Calculations on BeSiO3 in Ama2 with r²SCAN0 yield a theoretical least direct gap of 8.09 eV, a density of 2.36 g/cm³ and an energy above competing phases of 127 meV/atom.
With r²SCAN, we obtain for Li2BaP2O7 in Cmm2 an electronic permittivity by r2SCAN of 2.74.
Calculations on KPrPdO3 in #12 with PBE yield a volume of 16.4 Å³/atom. In the lab, KPrPdO3 (C2/m) shows a volume of 15.59 Å³/atom (294 K, diffraction).
Calculations on BiCdS2Br in C2/m with PBE yield a density of 5.92 g/cm³, an energy above competing phases of 19 meV/atom and a cohesive energy of 2.73 eV/atom.
Calculations on monoclinic CaSi2O5 with HSE06 yield a theoretical band gap of 6.96 eV.
Calculations on Np2Ni21B6 in #225 with r²SCAN (remark: the magnetic order is undecided) yield a largest atomic moment of 2.80 μB, a magnetisation of 0.19 T and a size of the spin polarisation at Fermi level of 26 %.
With r²SCAN, we obtain for NaBr2 in #12 a net moment of 0.00 μB/atom.
Calculations on Nb8Sb in #148 with PBE yield a bulk modulus of 164 GPa.
Calculations on K2PdICl4 in #14 with HSEsol yield a net moment of 0.00 μB/atom.
With r²SCAN+rVV10, we obtain for CuGaP2S6 in #163 a net moment of 0.00 μB/atom.
With PBE, we obtain for Cs2HfO3 in #63 a net moment of 0.00 μB/atom.
Calculations on DyWO4Cl in #12 with r²SCAN+rVV10 yield a volume of 17.1 Å³/atom.